First-principles data

At the LDA level, MgPt6Ga intermetallic [No. 123] shows an E_f of -0.5 eV per atom.
At the PET-MAD-S 1.6 (machine-learned potential) level, NbRuIr2 [P4/mmm] shows an atomic volume of 15 Å³/atom.
According to r²SCAN, Ba3As2O8 [No. 166] (in the Ba3V2O8 lattice) (remark: doubtful: two programs disagree under PBEsol) has an avg. NN distance at the As site (4 neighbors) of 1.696 Å.
At the optB86b-vdW level, Pd3Nb3Ti3ZrHf2 [No. 35] (remark: doubtful: it includes the strain energy of another functional's geometry) shows an E_mix (ref. HfTiNbPd and ZrTiNbPd, both P4mm) of 0.315 meV per atom.
According to PBEsol, cubic cadmium peroxide [No. 205] ((110) biaxial strain, ε∥ = -3.6%, ε⊥ = 0) has a computed VBM–CBM gap of 1.4 eV.
According to PBEsol, V2GaC [P63/mmc] (+3% biaxial strain in the (0001) plane, other dimensions held) has a wavenumber of the lowest-lying optical phonon at the Brillouin zone centre (negative if imaginary) of 91.39 cm-1.
At the rev-vdW-DF2 level, Cd2KCsCl4Br2 [No. 139] shows a CBM effective mass of 0.21 m₀.
At the PET-OMat-S (machine-learned potential) level, Ta2NbRh [P4/mmm] shows an atomic volume of 17 Å³/atom.
At the SCAN level, GaB3As3Sb [No. 156] shows an atomic volume of 17 Å³/atom.
According to LDA, TiMoTe4 (titanium molybdenum telluride) [No. 59] (in the ZrMoTe4 lattice) has an electronic density of states near the Fermi level (within about 0.4 eV) of 0.771 states/eV per atom.
At the HSE06 level, MgPt2Cd intermetallic [No. 139] shows a wavenumber of the lowest-lying optical phonon at the Brillouin zone centre (negative if imaginary) of 104.2 cm-1.
At the LAK level, Ga2SbTe2Se2 [No. 8] shows an electronic density of states near the Fermi level (within about 0.4 eV) of 0.406 states/eV per atom.
At the r²SCAN level, Ti4NbCo [P4/mmm] (+4.5% shear strain between [001] and [100]) shows an electronic density of states near the Fermi level (within about 0.2 eV) of 1.038 states/eV per atom, a spin polarisation of the electronic states near the Fermi level of 2.37 %, a maximum atom-resolved spin moment of 1.187 Bohr magnetons, an energy difference ΔE with respect to the unstrained lattice of 5.631 meV per atom and a shearing stress of 2.495 GPa.
At the DD-r2SCANH level, chalcopyrite silver gallium sulfide [No. 122] (-3% equibiaxial strain in (001)) shows a computed VBM–CBM gap of 2.6 eV. Experimentally, unstrained AgGaS2 (chalcopyrite, I-42d) has a band gap of 2.69 eV (300 K, direct).
At the r2SCAN+D3(BJ) level, LaBrI2 [No. 63] (-1.5% equibiaxial strain in (010)) shows a wavenumber of the lowest-lying optical phonon at the Brillouin zone centre (negative if imaginary) of 48.70 cm-1.
According to HSE03, NbMo5 intermetallic [No. 65] has an atomic volume of 16 Å³/atom.
According to PET-OMat-S (machine-learned potential), RuNi3 intermetallic [No. 139] has a Hill shear modulus of 94.42 GPa, an E_VRH of 244.2 GPa, an elastic stiffness constant C11 of 265.8 GPa, an elastic stiffness constant C12 of 167.5 GPa, an elastic stiffness constant C13 of 155.0 GPa and an elastic stiffness constant C33 of 287.2 GPa.
At the rVV10 level, rhombohedral molybdenum disulfide (remark: without LO-TO splitting) shows a highest phonon wavenumber at q = 0 (without LO–TO splitting) of 441 cm-1. As measured, MoS2 (P63/mmc) has a highest zone-centre phonon of 470 cm⁻¹ (300 K, infrared reflectivity).
According to r²SCAN, ZrIn3 intermetallic [No. 139] (+1.2% equibiaxial strain in (001)) has a strain perpendicular to the (001) plane of -0.727 %.
At the r²SCAN level, Gd2Si2O7 (gadolinium pyrosilicate) [No. 12] (under 10 GPa pressure) shows a maximum atom-resolved spin moment of 6.904 Bohr magnetons.
At the DD-r2SCANH level, ZnAlBO4 [I-4] (-1.6% biaxial strain in the (001) plane) shows a computed VBM–CBM gap of 8.2 eV.
According to r2SCAN+D3(BJ), TiVI6 [P-31m] (remark: not the ground state; without LO-TO splitting) has a highest phonon wavenumber at q = 0 (without LO–TO splitting) of 229 cm-1.
At the HSE06 level, LaTe2 (lanthanum ditelluride) [No. 12] (under uniaxial strain of +1.5% in the [100] direction, other dimensions fixed) shows a computed VBM–CBM gap of 1.0 eV.
At the PBEsol level, CaSrNI [No. 186] shows an elastic stiffness constant C33 of 92.99 GPa, an elastic stiffness constant C44 of 27.54 GPa, a Poisson's ratio (Hill) of 0.248, a polycrystalline longitudinal elastic wave velocity vl of 4.455 km s⁻¹, a vt (polycrystal) of 2.579 km s⁻¹ and a Debye characteristic temperature from elastic data of 295.6 K.